formula, symmetry, case, functional, result, measured
orthorhombic MnFeGa, Pnma, (113) surface plane, r2SCAN, surface formation energy 1.81 J m-2, -
rhombohedral Ge2TeSe, R-3m, -, r²SCAN+rVV10, net spin moment 0.00 Bohr magnetons per atom, -
V4Mo2O13, P1, -, r²SCAN+U, bulk modulus B_0 69 GPa, -
wulfenite (PbMoO4), -, -, r2SCAN, shear modulus G 26 GPa; Young's modulus 70 GPa, "shear modulus 25 GPa (wulfenite, single crystal, 298 K, isotropic average), Young's modulus 66 GPa"
tetragonal MgTaN2, I4_1/amd, (100) surface plane, r2SCAN, vacuum work function 2.22 eV, -
tetragonal La2Co2O3Te2, I4/mmm, -, r2SCAN, largest atomic magnetic moment 2.34 μ_B; magnetization 0.00 T; energy of the lowest non-ferromagnetic order relative to the ferromagnetic state -37 meV per magnetic atom, -
Pd4Al3Ge, R3, -, r2SCAN, net spin moment 0.00 Bohr magnetons per atom, -
orthorhombic Ba2AlSbS5, Pnma, -, GLLB-SC, calculated GLLB-SC direct–fundamental gap difference 0.15 eV, -
orthorhombic AsCl3, P2_12_12_1, (101) surface plane, r²SCAN+rVV10, surface formation energy 0.13 J m-2, -
tetragonal CoNi4Be, P4/mmm, -, r2SCAN, mass density 8.45 g/cm³; formation energy ΔE_cp relative to the most competing phases 26 meV/atom; cohesive energy 4.66 eV/atom; Fermi-level density of states 0.73 per eV per atom, -
perovskite MnTiO3, -, -, r2SCAN, bulk modulus B_0 206 GPa, "bulk modulus 227 GPa (perovskite (MnTiO3-III), single crystal, high-pressure phase, extrapolated to zero pressure, diamond-anvil single-crystal XRD)"
orthorhombic NiBi3, Pnma, -, r²SCAN+rVV10, net spin moment 0.00 Bohr magnetons per atom, -
orthorhombic Sr3Fe2O5, Immm, -, G0W0 from HSE06, "minimum spin-conserving direct band gap (HSE06+G0W0) 2.41 eV; spin splitting of the conduction band edge (HSE06+G0W0) 0.00 eV; QP energy gap E_g from HSE06-based G0W0 2.37 eV; VBM spin splitting (G0W0, HSE06 starting point) 0.00 eV", -
rhombohedral GeTe, -, -, rev-vdW-DF2, ΔE_f -0.10 eV/atom, "formation enthalpy -7.8 kcal/mol, or -0.169 eV/atom (298 K)"
K2MnS2, Ibam, -, r2SCAN, shear modulus G 12 GPa; Young's modulus 32 GPa, -
zinc-blende AlAs, F-43m, -, AFQMC on cohesion (with the RPA's size correction), AFQMC cohesive energy 3.90 eV/atom; fraction of the cohesive energy due to electron correlation 40.5 %, cohesive energy 3.78 eV per atom
orthorhombic Pd3Se, Cmcm, -, r2SCAN, volume 16.7 A^3/atom, -
NiAs-type TiSb, P63/mmc, -, rev-vdW-DF2, ΔE_f -0.48 eV/atom, "formation enthalpy -126.6 kJ/mol, or -0.6561 eV/atom (powder, 298 K, high-temperature direct synthesis calorimetry)"
rhombohedral Ce3Fe2Ni7, R-3m, -, r2SCAN, mass density 8.88 g/cm³; formation energy ΔE_cp relative to the most competing phases 39 meV/atom; cohesive energy 4.73 eV/atom; Fermi-level density of states 1.07 per eV per atom, -
monoclinic Cu2ZnGeTeS3, Cm, (001) surface plane, r2SCAN, surface formation energy 0.42 J m-2, -
rhombohedral IrCu3, R-3m, (01-15) surface plane, r2SCAN, surface formation energy 1.83 J m-2, -
TlAgTe, Pnma, -, HSE06, Young's modulus calculated with HSE06 32 GPa; shear modulus G 12 GPa; Heyd–Scuseria–Ernzerhof (HSE06) bulk modulus B 35 GPa; polycrystalline Poisson's ratio 0.348, -
hexagonal SrP, P-62m, wavelength: 589, HSE06 with independent particles, HSE06 high-frequency dielectric constant in the independent-particle approximation 6.50, -
rhombohedral MnPd4Al3, R-3m, -, r2SCAN, net spin moment 0.55 Bohr magnetons per atom, -